CsClO4 (space group P4/n, tetragonal) was studied in DFT-r2SCAN, where its bulk modulus B0 equals 17 GPa. As measured, CsClO4 (Pnma) has a bulk modulus of 15 GPa.

MgFe4O5 (space group P-1, triclinic) was studied in r2SCAN+U, where its bulk modulus B0 equals 165 GPa. Measurements on Mg0.2Fe0.8O (alloy, NaCl-type cubic, Fm-3m) find a bulk modulus of 148 GPa (300 K, hydrostatic static compression).

CuBeTiPN4 (space group I-4) was studied in DFT-r2SCAN, where its bulk modulus B0 equals 206 GPa.